Simulation summary

- Zn₃C (R-3m): DFT (PBEsol) heat of formation 0.76 eV/atom
- L12 YPd₃: TM heat of formation -0.80 eV/atom; vs experiment: formation enthalpy -316 kJ/mol, or -0.8188 eV/atom (direct synthesis calorimetry)
- TaNb₂CN₂ (Amm2): DFT (r2SCAN) heat of formation -1.01 eV/atom
- LaCdO₂Br (I4mm): DFT (r2SCAN) cell length a 4.168 Å, length of lattice vector c 12.39 Å, D_calc 5.606 g/cm^3, nearest-neighbor distance averaged over all atoms 2.502 Å, Cd–neighbour distance averaged over the 4 closest atoms 2.225 Å
- NaBiTi₂O₆ (P4mm): DFT (LDA) (remark: doubtful: it relaxed to a cell whose proportions differ from the given one's by over 8%) volume 11.7 Å³/atom
- Tl₂SrPb₂Se₄ (C2/m): DFT (r2SCAN) (remark: doubtful) hole effective mass m_h* harmonically averaged over directions 0.604 m_e
- cubic double perovskite Sr₂AlTaO₆, at p = 2 GPa: HSE06+BSE exciton binding energy (lowest direct state) 0.723 eV, real part of the complex refractive index at 589 nm with excitonic effects 2.121
- Ga2AlN2As (P3m1), on the lattice of Ga2AlN2P: MS-PBEl computed E_g 0.00 eV